{"formula": "Cu₃PTe₄", "sg": "P4̄3m", "xc": "SG4", "volume [Å³/atom]": 24.9}
{"formula": "SnSSe", "sg": "P6₃mc", "xc": "HSE06+D3(BJ)", "volume [Å³/atom]": 23.1}
{"formula": "Au₃PO₄", "sg": "P3̄m1", "xc": "rVV10", "volume [Å³/atom]": 14.8}
{"formula": "CaPt5", "sg": "P6/mmm", "xc": "r2SCAN-L", "volume [Å³/atom]": 18.5}
{"formula": "Sc₂In₂S (scandium indium sulfide)", "sg": "R3̄m", "case": "-1.5% uniaxial deformation along [112̄0]", "xc": "DFT (PBEsol)", "volume [Å³/atom]": 21.7}
{"formula": "MgGeO₃ ilmenite", "xc": "WC", "volume [Å³/atom]": 10.0, "experimental value": "volume = 9.67 Å³/atom (diffraction)"}
{"formula": "TaMoB2", "sg": "Amm2", "xc": "HSE06 hybrid DFT", "volume [Å³/atom]": 10.7}
{"formula": "Fr₂KI₃ (francium potassium iodide)", "sg": "P3̄m1", "xc": "DFT (PBEsol)", "volume [Å³/atom]": 53.1}